DFT results

## Co3LiO6 in C2/m
DFT-r2SCAN results
cell volume per atom: 10 Å³ per atom

## NTaZr in P4/nmm
DFT-r2SCAN results
crystal elongation from the Wulff construction: 1
flatness of the minimum-surface-energy crystal shape: 1.13
area fraction of the dominant facet family in the Wulff shape: 41 %
weighted surface energy γ̄ (Wulff shape): 2.076 J/m²
nanoparticle formation energy (size 5 nm): -1.014 eV per atom
Wadell sphericity of the Wulff polyhedron: 0.87

## Sn2(BF4)F3 in Pnma
r2SCAN+rVV10 results
net magnetic moment μ: 0.0 Bohr magnetons per atom

## ordered Hg0.75Zn0.25S(110) surface in P-43m
r2SCAN+rVV10 results
surface energy σ: 0.4 J/m²

## Sc5Ga3 in Pbam, (011) surface
r2SCAN+rVV10 results
remark: perhaps lowered by a distortion
surface energy σ: 1.7 J/m²

## D8m Cr5Si3(100) surface, nonmagnetic calculation
DFT-r2SCAN results
work function: 4.3 eV

## Se3SiY4 in I4/mmm
DFT-r2SCAN results
cell volume per atom: 24 Å³ per atom

## Cl16K8Pb3Sn in C2/m
G0W0 with spin-orbit coupling results
computed bandgap: 4.9 eV

## LiS2Tb(0001) surface in R-3m
the study of adsorption in HSE06 (starting from r2SCAN+rVV10's structures) results
HSE06 adsorption energy of CO: -0.23 eV

## Ca8TaMo15O32 in C2
r2SCAN+U results
maximum local moment m_max: 1.75 Bohr magnetons
J_s: 0.02 T
energy of the lowest non-ferromagnetic order relative to the ferromagnetic state: -134 meV per magnetic atom

## Fe3GaSi2 in P-3m1
DFT-r2SCAN results
weighted surface energy γ̄ (Wulff shape): 2.093 J/m²
flatness of the minimum-surface-energy crystal shape: 1
crystal elongation from the Wulff construction: 1
Wadell sphericity of the Wulff polyhedron: 0.91
nanoparticle formation energy (size 5 nm): 0.064 eV per atom

## cubic perovskite BaNbO3 in Pm-3m
r2SCAN+rVV10 results
density ρ: 6.76 g/cm3
energy above the lowest-energy combination of other phases: -25 meV atom⁻¹
cohesive energy E_c: 6.70 eV per atom
density of states at the Fermi level: 0.25 per eV per atom

## BaAg2SnS4 in I222, neutral Ag vacancy, Ag-rich
DFT-r2SCAN results
formation energy: 0.2 eV

## Al4GeO8 in C2/m
DFT-r2SCAN results
crystal elongation from the Wulff construction: 1.1
flatness of the minimum-surface-energy crystal shape: 1.339
area fraction of the dominant facet family in the Wulff shape: 36 %
weighted surface energy γ̄ (Wulff shape): 1.44 J/m²
nanoparticle formation energy (size 5 nm): -2.835 eV per atom
Wadell sphericity of the Wulff polyhedron: 0.88

## β-K2O4S
DFT-r2SCAN results
G: 19 GPa
elastic modulus: 47 GPa
measured: shear modulus = 17.4 GPa, Young's modulus = 44.1 GPa

## Pd2Sb3Sr3 in Cmcm
DFT-r2SCAN results
net magnetic moment μ: 0.0 Bohr magnetons per atom

## InSb in P4/nmm
r2SCAN+rVV10 results
cell volume per atom: 29 Å³ per atom
measured: InSb (F-43m): volume = 33.98 Å³/atom (diffraction)

## Fe3Pt2 in I4/mmm, (101) surface
DFT-r2SCAN results
work function: 4.3 eV

## Mg2Sr Laves phase(10-10) surface
DFT-r2SCAN results
surface energy σ: 0.6 J/m²

## Mn7N2Zn in P4/mmm
r2SCAN+rVV10 results
remark: the magnetic order is undecided
net magnetic moment μ: 1.2 Bohr magnetons per atom

## In2ScSn in P4/mmm
DFT-r2SCAN results
density ρ: 7.02 g/cm3
energy above the lowest-energy combination of other phases: 37 meV atom⁻¹
cohesive energy E_c: 3.35 eV per atom
density of states at the Fermi level: 0.45 per eV per atom

## HfNdO6Sb in P312
DFT-HSE06 results
cell volume per atom: 14 Å³ per atom

## B2Cu2SSe3 in C2
the study of doping limits (r2SCAN, against HSE06's band edges) results
upper limit of the Fermi level under n-type doping, measured down from the CBM: 1.85 eV
p-type Fermi-level pinning energy above the valence-band maximum: -1.00 eV

## Ba2BiO6Y in R-3
DFT-r2SCAN results
self-trapped hole level depth: 1.54 eV
hole self-trapping energy: 0.408 eV